Simulation summary

optB88-vdW predicts that Ba2SnOS3 (Immm, no. 71) has a V/N of 25 Å³/atom.
r²SCAN predicts that Zr2ZnAl3 (P6_3/mmc, no. 194) has a DOS near EF (about ±0.4 eV) of 0.515 states/eV per atom.
HISS+SOC gives TiGeAs (P4/nmm) a computed band gap of 0.0 eV.
PET-OMat-S (machine-learned potential) gives Hf2Ti2CN (Pm) a bulk elastic modulus of 176 GPa.
MS2 gives PbCdSnS3 (P3m1, no. 156) (under biaxial strain of -0.75% in the (0001) plane) a V/N of 23 Å³/atom.
SCAN+rVV10 predicts that ZnPb2Br5Cl (Cm) has an electron band mass of 0.55 m0.
r²SCAN predicts that Sc4Rh4Te3S (P-43m, no. 215) has a V/N of 20 Å³/atom.
r2SCAN+SOC gives SrFe2O6 (P-31m, no. 162) (remark: not the ground state) a magnetic moment per atom of 0.7 μB per atom.
rev-vdW-DF2 predicts that BaCaNi2Si2 (P4mm, no. 99) has a computed band gap of 0.0 eV.
PET-OMAD-S (machine-learned potential) predicts that HgZnSn2P4 (I-4, no. 82) has an elastic stiffness coefficient c44 of 43.83 GPa, a Voigt-Reuss-Hill Poisson ratio ν_VRH of 0.292, a polycrystalline longitudinal sound velocity of 4.489 km/s, a S-wave velocity of the polycrystalline material of 2.431 km/s and a Debye temperature from elastic constants of 281.7 K.
r2SCANh gives Ga3NP2 (P6_3mc, no. 186) a computed minimum direct energy gap of 0.198 eV.
MACE-MPA-0 (machine-learned potential) gives VRuIrPt (Pmmm, no. 47) (remark: without LO-TO splitting) a top zone-centre optical mode of 196 cm^-1.
PBEsol gives Y2In2GaN5 (R-3m, no. 166) an electron band mass of 0.15 m0.
rVV10 gives InGa3Te2S2 (P3m1) a V/N of 28 Å³/atom.
PBEsol predicts that Hf2ZrAlC4 (Pmmm, no. 47) has a V/N of 12 Å³/atom.
r²SCAN predicts that La2BiSb2 (Immm, no. 71) has a bulk elastic modulus of 56 GPa.
PET-MAD-S 1.6 (machine-learned potential) gives Ag2CdGeS4 (I-4, no. 82) a V/N of 23 Å³/atom.
r2SCAN-L gives CaRu2GeAs (I4mm) (+1% biaxial strain in the (100) plane) a DOS near EF (about ±0.2 eV) of 0.558 states/eV per atom, an E_strained − E_unstrained of 1.510 meV atom⁻¹ and an average of the two in-plane principal stresses (tension taken as positive) of 1.679 GPa.
HSE06@PBE predicts that GaAl2N3 (I-4m2) has a computed band gap of 4.5 eV. In the lab, GaAl2N3 (alloy, P63mc) shows a band gap of 4.87 eV (film, optical transmittance and reflectance).
PBEsol gives Zr2NbAu (P4/mmm) a lowest optical phonon frequency at Γ (imaginary shown as negative) of 103.6 cm^-1.
r²SCAN gives Co8N (Fm-3m) (on the lattice of Mn8N) a lowest optical phonon frequency at Γ (imaginary shown as negative) of 80.30 cm^-1.
PBEsol on HSE06 bands + SOC predicts that gallium oxide (R3m, no. 160) (under biaxial strain of -1% in the (0001) plane) has an isotropic average of the electron mobility at T = 300 K of 183.5 cm² V⁻¹ s⁻¹, an electron mobility at 300 K averaged over directions in the strained plane of 194.2 cm² V⁻¹ s⁻¹ and an electron mobility μ⊥ (perpendicular to the strained plane, T = 300 K) of 162.2 cm² V⁻¹ s⁻¹. When unstrained Ga2O3 (β, C2/m) is measured, the electron mobility is 184 cm²/(V s).
r²SCAN predicts that CoWP2 (P6_3/mmc, no. 194) has a formation energy from the elements of -0.5 eV/atom.
GFN1-xTB (tight binding) predicts that B3GaN4 (P3m1, no. 156) has a hole conductivity effective mass (directional harmonic mean) of 2.617 m0, a Voigt–Reuss–Hill shear modulus of 194.9 GPa, a polycrystalline Young's modulus (Hill) of 471.6 GPa, an elastic stiffness coefficient c11 of 552.7 GPa and an elastic stiffness coefficient c12 of 132.5 GPa.